Calculated properties

compound & symmetry & method & formation energy per atom [eV atom⁻¹] & expt. \\
\hline
Mg2AuZn & Cmcm & r2SCAN & -0.40 & - \\
Fe$_{4}$OF$_{6}$ & P4$_{2}$/nmc, no. 137 & r2SCAN+U & -2.27 & - \\
MgHfRh4Zn2 & P4/mmm & r2SCAN & -0.72 & - \\
SrMo2(PO4)3 & P-1 & r2SCAN+U & -2.56 & - \\
ScCuBaTe$_{2}$S & Cmcm, no. 63 & r2SCAN+rVV10 & -1.53 & - \\
LaCs$_{4}$I$_{7}$ & C2/m, no. 12 & r2SCAN+rVV10 & -1.74 & - \\
UHg$_{2}$PbO$_{6}$ & R-3, no. 148 & r2SCAN & -1.67 & - \\
GaSrF$_{5}$ & I4/m, no. 87 & r2SCAN & -3.49 & - \\
HfRh3H & Pm-3m & r2SCAN & -0.71 & - \\
Ba$_{2}$Te$_{3}$O$_{8}$ & C2/c, no. 15 & r2SCAN+rVV10 & -1.84 & - \\
Sn$_{2}$CoZr$_{3}$ & Pnma, no. 62 & r2SCAN & -0.46 & - \\
Al$_{4}$PdIr$_{2}$La & R-3m, no. 166 & r2SCAN & -0.87 & - \\
GaTiNi$_{2}$ & P6$_{3}$/mmc, no. 194 & r2SCAN & -0.52 & GaTiNi2 (Fm-3m): formation enthalpy = -170 kJ/mol (298 K, direct reaction calorimetry) \\
Ga$_{16}$Ni$_{3}$Y$_{4}$ & P4/mmm, no. 123 & r2SCAN & -0.54 & - \\
MoMgTeO$_{6}$ & P2$_{1}$2$_{1}$2, no. 18 & r2SCAN+rVV10 & -2.05 & - \\
SnWO4 & P21/c & r2SCAN & -2.00 & SnWO4 (phase not stated): formation enthalpy = -1163 kJ/mol, or -2.009 eV/atom (298 K) \\
In$_{2}$PdIrBa & P4/nmm, no. 129 & r2SCAN & -0.51 & - \\
Sc2TiAl & P4/mmm & r2SCAN & -0.24 & - \\
Bi3CuO6 & P21 & r2SCAN+U & -1.11 & - \\
Ir$_{5}$Hf$_{3}$B$_{2}$ & P4/mbm, no. 127 & r2SCAN & -0.89 & - \\
Al$_{2}$Au$_{3}$Ti & P6$_{3}$/mmc, no. 194 & r2SCAN & -0.40 & - \\
NpURb$_{2}$Se$_{6}$ & Fm-3m, no. 225 & r2SCAN+rVV10 & -1.39 & - \\
Rb3PuF7 & Cm & r2SCAN+U & -3.45 & - \\
Rh$_{3}$Sc$_{2}$Si$_{5}$ & C2/c, no. 15 & r2SCAN & -0.92 & - \\
Ba$_{3}$Ge$_{2}$ & P4/mbm, no. 127 & r2SCAN & -0.59 & - \\
Cu$_{6}$La$_{3}$Ba$_{3}$O$_{14}$ & Fmm2, no. 42 & r2SCAN & -2.13 & - \\
Bi$_{2}$Sr$_{4}$S & I4/mmm, no. 139 & r2SCAN+rVV10 & -1.43 & - \\
PtRu$_{3}$V$_{2}$ & I4$_{1}$/amd, no. 141 & r2SCAN & -0.23 & - \\
TiAgAl6 & P-6m2 & r2SCAN & -0.12 & - \\
C$_{12}$H$_{12}$AgCuN$_{3}$O$_{7}$ & P-1, no. 2 & r2SCAN+rVV10 & -0.26 & - \\
Pt$_{3}$Y$_{3}$Si$_{2}$ & Pnma, no. 62 & r2SCAN & -1.28 & - \\
Ba$_{3}$Ni$_{6}$V$_{2}$O$_{24}$As$_{4}$ & P1, no. 1 & r2SCAN+U & -2.00 & - \\